Computed values

Sr2LaTaO6 (P4/mmm) / PBE / mean atomic volume 16.5 Å³ per atom
MgZnO2 (R3m), +2.4% biaxial strain in the (0001) plane / PBE / computed energy gap 1.49 eV [observed: Mg0.5Zn0.5O (alloy): band gap = 4.5 eV (film, metastable solid solution)]
CaMgCd2Cl8 (P2/m), +2.25% shear strain between [010] and [100] / PBE+D3(BJ) (remark: doubtful) / direction-averaged hole mass m_h (harmonic mean) 1.642 m₀
ordered CaZr0.5Ti0.5O3 (Pmm2) / SevenNet-l3i5 (machine-learned potential) (remark: without LO-TO splitting) / highest Γ-point phonon frequency 736 1/cm
NbPtS4 (P2/m), at 0.5 GPa / r2SCAN+rVV10 / density of states within about 0.2 eV of the Fermi energy 0.600 states/eV per atom
NiRu (P4/mmm) / PBEsol / mean atomic volume 11.9 Å³ per atom
AlBNAs (Pmm2) / r²SCAN (remark: doubtful: it includes the strain energy of another functional's geometry) / E_form -0.29 eV atom⁻¹
Ta3MoSe6 (R3) / r²SCAN (remark: doubtful: it includes the strain energy of another functional's geometry) / E_form -0.58 eV atom⁻¹
ordered TaAs0.5P0.5 (Imm2), -2.25% biaxial strain in the (001) plane, other dimensions held / PBE (remark: doubtful) / density of states within about 0.2 eV of the Fermi energy 0.130 states/eV per atom
Sn2HfRuO6 (C2/m) / SevenNet-0 (machine-learned potential) / E_form -1.73 eV atom⁻¹
ScNi2 (Fd-3m) / RPBE / mean atomic volume 14.2 Å³ per atom [observed: volume = 13.72 Å³/atom (diffraction)]
BaHg2P2 (I4/mmm) / PBEsol / E_form -0.41 eV atom⁻¹
In7As6Sb (R3m) / PBEsol / E_form -0.16 eV atom⁻¹
ordered Ba0.5Ca0.5TiO3 (P4/mmm) / WC (remark: doubtful: it includes the strain energy of another functional's geometry) / E_form -3.33 eV atom⁻¹
CSi7 (Pm) / PBE / mean atomic volume 17.6 Å³ per atom
ordered Hf0.4Zr0.6O2 (C2/m) / SevenNet-l3i5 (machine-learned potential) / bulk elastic modulus 238 GPa
Mo2S2SeTe (P3m1) / PBE+rVV10L / computed energy gap 0.44 eV
Fe4Co5Ni (P4/mmm) / r²SCAN / unit-cell edge length a 2.829 Å / cell length c 14.06 Å / ρ_calc 8.512 g cm⁻³ / avg. NN distance r_NN 2.432 Å / minimum first-shell coordination distance d_min of Co 2.413 Å / longest Co bond length in the first coordination shell 2.829 Å
SnO2 (P3121), +0.5% biaxial strain in the (10-10) plane / PBE0 (remark: doubtful: it includes the strain energy of another functional's geometry) / strain energy 0.514 meV atom⁻¹
CuSeO4 (Cmcm), +1.5% uniaxial strain along [100] / PBEsol / magnetic moment per atom 0.17 μ_B/atom
BiSc2Ga3N6 (P3m1) / PBEsol / ρ_calc 7.372 g cm⁻³ / avg. NN distance r_NN 2.199 Å / unit-cell edge length a 3.154 Å / cell length c 15.48 Å / ⟨d⟩ from the Bi site to its 6 NNs 2.486 Å
hcp Cu (P63/mmc) / EAM (force field) / bulk elastic modulus 143 GPa [observed: Cu (fcc, Fm-3m): bulk modulus = 137 GPa (298 K)]
EuPb3 (P4/mmm) / PBEsol (remark: doubtful) / density of states within about 0.4 eV of the Fermi energy 0.991 states/eV per atom
moissanite-6H (SiC) / AM05 / computed energy gap 1.92 eV [observed: band gap = 2.9 eV (6H, 298 K)]